Calculated properties

C12H12HgN6O8 (P-1) / r²SCAN+rVV10 / calculated minimum direct band gap 2.98 eV / calculated electronic band gap E_g with SOC included 2.95 eV
NpU2Rb3Se6 (C2/m) / r²SCAN+rVV10 / calculated minimum direct band gap 0.39 eV / calculated electronic band gap E_g with SOC included 0.22 eV
In2Te3 (P61) / HSE06 / calculated minimum direct band gap 1.58 eV / calculated electronic band gap E_g with SOC included 1.32 eV / calculated smallest same-k valence-to-conduction gap with SOC 1.35 eV [lab value: In2Te3 (F-43m): smallest direct gap 1.14 eV (298 K); In2Te3 (α, F-43m): band gap 1.12 eV (thermal gap, Hall effect)]
YTb2Li3Se6 (C2/m) / HSE06 (remark: 4f levels left out) / calculated minimum direct band gap 2.93 eV
NpLuBa2O6 (Fm-3m) / r2SCAN / calculated minimum direct band gap 1.05 eV / calculated electronic band gap E_g with SOC included 0.89 eV
Ra2EuNbO6 (Fm-3m) / HSE06 / calculated minimum direct band gap 3.63 eV
Ca3Fr4Cl10 (I4/mmm) / HSE06 / calculated minimum direct band gap 6.45 eV / calculated electronic band gap E_g with SOC included 6.32 eV / calculated smallest same-k valence-to-conduction gap with SOC 6.34 eV
PdCu2O4 (P-1) / HSE06 / calculated minimum direct band gap 1.56 eV
Ag2TlAsSe4 (I222) / HSE06 / calculated minimum direct band gap 0.91 eV / calculated electronic band gap E_g with SOC included 0.56 eV / calculated smallest same-k valence-to-conduction gap with SOC 0.92 eV
VYO4 (I41/amd) / HSE06 / calculated minimum direct band gap 4.49 eV / calculated electronic band gap E_g with SOC included 4.49 eV [lab value: band gap 3.78 eV (optical absorption), band gap 3.8 eV (zircon, single crystal, optical absorption and reflectance)]
NiCaLi2F6 (R3) / r²SCAN+U / calculated minimum direct band gap 5.51 eV
NaCuRe2O8 (C2/m) / HSE06 / calculated minimum direct band gap 2.15 eV / calculated electronic band gap E_g with SOC included 2.13 eV / calculated smallest same-k valence-to-conduction gap with SOC 2.13 eV
MnOHBr (P63mc) / HSE06 / calculated minimum direct band gap 3.65 eV
Mn2Cu3O8 (P-1) / HSE06 / calculated minimum direct band gap 2.66 eV
RhAgCl6 (C2/m) / HSE06 / calculated minimum direct band gap 0.44 eV / calculated electronic band gap E_g with SOC included 0.20 eV / calculated smallest same-k valence-to-conduction gap with SOC 0.43 eV
NiYRbCl6 (P312) / HSE06 / calculated minimum direct band gap 5.00 eV
C16H16N2O5Zn (P-1) / r²SCAN+rVV10 / calculated minimum direct band gap 3.41 eV
C11H8BrNO3 (P-1) / HSE06 / calculated minimum direct band gap 2.60 eV / calculated electronic band gap E_g with SOC included 2.59 eV
Cr2AgYO8 (I-4m2) / HSE06 / calculated minimum direct band gap 2.36 eV / calculated electronic band gap E_g with SOC included 2.32 eV
Fe2O(CO3)2 (P21/c) / r²SCAN+U / calculated minimum direct band gap 3.01 eV
Ba2SrPoO6 (R-3) / r2SCAN / calculated minimum direct band gap 2.64 eV / calculated electronic band gap E_g with SOC included 2.49 eV
C16H38I2N4O2 (P-1) / HSE06 / calculated minimum direct band gap 4.83 eV / calculated electronic band gap E_g with SOC included 4.61 eV / calculated smallest same-k valence-to-conduction gap with SOC 4.63 eV
Ca4BiO13P3 (P21/m) / HSE06 / calculated minimum direct band gap 5.55 eV / calculated electronic band gap E_g with SOC included 4.71 eV / calculated smallest same-k valence-to-conduction gap with SOC 4.71 eV
GaCd2AgSe4 (Cm) / HSE06 / calculated minimum direct band gap 0.67 eV / calculated electronic band gap E_g with SOC included 0.64 eV / calculated smallest same-k valence-to-conduction gap with SOC 0.64 eV [lab value: GaCd2AgSe4 (phase not stated): band gap 1.7 eV (293 K, approximate value); GaCd2AgSe4 (Pmn21): band gap 1.7 eV (293 K, optical absorption edge)]
MoSr3N4 (C2/c) / r2SCAN / calculated minimum direct band gap 2.35 eV
ZnLi2Ge (F-43m) / r2SCAN / calculated minimum direct band gap 0.97 eV
Bi3Ba4F17 (P1) / HSE06 / calculated minimum direct band gap 6.47 eV / calculated electronic band gap E_g with SOC included 5.44 eV / calculated smallest same-k valence-to-conduction gap with SOC 5.46 eV
BP3N6 (P21/c) / HSE06 / calculated minimum direct band gap 6.00 eV / calculated electronic band gap E_g with SOC included 5.98 eV
FeMnYO5 (Pbam) / HSE06 / calculated minimum direct band gap 3.10 eV
V4Bi6CaO20 (P-1) / GW (G₀W₀@r²SCAN) / calculated minimum direct band gap 4.56 eV / quasiparticle residue at the top of the valence band 0.76 / quasiparticle weight at the conduction band minimum 0.74 / calculated electronic band gap E_g with SOC included 4.31 eV / calculated smallest same-k valence-to-conduction gap with SOC 4.39 eV
PbCoHBP2O9 (P-1) / HSE06 / calculated minimum direct band gap 4.96 eV / calculated electronic band gap E_g with SOC included 4.91 eV
C11H11N3S2 (P-1) / HSE06 / calculated minimum direct band gap 3.76 eV / calculated electronic band gap E_g with SOC included 3.68 eV